CaClI in C2/m, #12, pressure: 2 GPa by PBE0 → calculated band gap 6.1 eV
Ir3Zn in Cmmm, #65 by rVV10 → density of states within about 0.2 eV of the Fermi level 0.942 states/eV per atom, mean Fermi velocity 4.259 10⁵ m/s
Zr4CoPd in P4/mmm, #123 by HSE → calculated band gap 0.0 eV
hcp lutecium, (11-20) plane strained biaxially by +3%, remaining dimensions unchanged by r²SCAN → lowest optical phonon at the zone centre (negative if imaginary) 63.69 cm⁻¹, electron-phonon coupling constant λ 0.678, electrons' mean free path at 300 K 2.122 nm [measured: unstrained Lu (P63/mmc): electron–phonon coupling constant = 0.31]
Hf2Mn in I4/mmm, #139, using the Ta2Mn cell parameters by HSE (remark: without LO-TO splitting) → highest zone-center phonon frequency 268 cm⁻¹
Ba2MgF6 in P-3m1, #164 by WC → calculated band gap 7.4 eV
NaRb2TlBr6 in R-3 by DFT-LDA → calculated band gap 1.1 eV
SrMgCu2Zn2 in P-3m1, #164 by HISS → lowest optical phonon at the zone centre (negative if imaginary) 82.06 cm⁻¹
MgB2SeS3 in Cm, #8, (100) plane strained biaxially by +2.25%, remaining dimensions unchanged by GGA-PBEsol → energy relative to the unstrained cell 6.462 meV/atom, mean in-plane stress, positive in tension 2.530 GPa
In3AlP3As in Cm, #8 by PET-OMat-S+D3(BJ) (machine-learned potential) (remark: without LO-TO splitting) → highest zone-center phonon frequency 418 cm⁻¹
SiGeO4 in Cc, #9, -0.8% (001) biaxial strain by GGA-PBEsol → calculated band gap 4.6 eV
Zr5Zn in P4/mmm, #123 by MS-PBEl → calculated band gap 0.0 eV
Hg3Zn3SeTe5 in P3m1, #156, pressure: 1.5 GPa by GGA-PBEsol → lowest optical phonon at the zone centre (negative if imaginary) 12.88 cm⁻¹
delafossite PdCoO2 in R-3m, +1.2% biaxial strain in the (0001) plane by HSE → lowest optical phonon at the zone centre (negative if imaginary) 171.6 cm⁻¹
ZrSnO4 in Cmmm, #65, (1+1) SL by GW (G0W0 from r2SCAN) → calculated band gap 4.1 eV
CdZnIn4O8 in R3m, #160 by MACE-MPA-0 (machine-learned potential) → shear modulus (Hill average) 43.10 GPa, Young's modulus (Hill average) 116.5 GPa, elastic constant C11 211.4 GPa, elastic constant C12 105.0 GPa, elastic constant C13 88.95 GPa, elastic constant C33 194.1 GPa
Cu2CaCl4 in P-42m, #111 by r²SCAN → lowest optical phonon at the zone centre (negative if imaginary) 34.53 cm⁻¹, mean electronic relative permittivity 3.303, long-wavelength refractive index (mean over directions) 1.817, birefringence (extraordinary less ordinary index) -0.031
Al6P4AsSb in P3m1, #156 by GGA-PBEsol (remark: doubtful) → lattice thermal conductivity along the c axis at 300 K 7.515 W/(m K)
MgHgZnS3 in Cm, #8 by r²SCAN (remark: doubtful) → mean lattice thermal conductivity at 300 K 2.856 W/(m K), mean lattice thermal conductivity at 300 K with a single isotope of each element 2.902 W/(m K)
MoPtS2Te2 in P3m1, #156 by MVS → calculated band gap 0.0 eV
L12 ZrRh3 by r²SCAN (remark: without LO-TO splitting) → highest zone-center phonon frequency 210 cm⁻¹
Zr3Se4Te2 in P3m1, #156 by rVV10 → bulk modulus 32 GPa
Re3Se4Te2 in P-3m1, #164 by N12-SX → net magnetic moment 0.3 μB per atom
tetragonal CHN, pressure: 4.5 GPa by PET-OMAD-S+D3(BJ) (machine-learned potential) → lowest optical phonon at the zone centre (negative if imaginary) 296.6 cm⁻¹
Ir4SbAs3Te4 in Cm by MACE-MPA-0 (machine-learned potential) → formation energy -0.4 eV per atom
HfMoCu in P4/nmm, #129 by GGA-PBEsol → density of states within about 0.2 eV of the Fermi level 0.453 states/eV per atom, shear modulus (Hill average) 79.42 GPa, Young's modulus (Hill average) 207.8 GPa, elastic constant C11 290.5 GPa, elastic constant C12 129.2 GPa, elastic constant C13 124.7 GPa
Cu2ZnGeS2Se2 in Fmm2, #42 by HSE → calculated band gap 1.1 eV [measured: Cu2ZnGeS2Se2 (alloy, I-4): band gap = 1.69 eV (film, external quantum efficiency edge)]
Y2Zn2NiPtGe4 in C222 by HSE03 → volume 17 Å³ per atom
BaAgSn3 in I4mm, #107 by GGA-PBEsol → bulk modulus 52 GPa
AlZr2Sn in I4/mmm by HSE → volume 20 Å³ per atom
SrPbFeBiO6 in F-43m, #216, using the SrPbFeNbO6 cell parameters by PBEsol+U → net magnetic moment 0.5 μB per atom
macedonite (lead(II) titanate), -2.4% [100] uniaxial strain by SevenNet-0 (machine-learned potential) → volume 14 Å³ per atom [measured: unstrained PbTiO3 (P4mm): volume = 12.68 Å³/atom (298 K, diffraction)]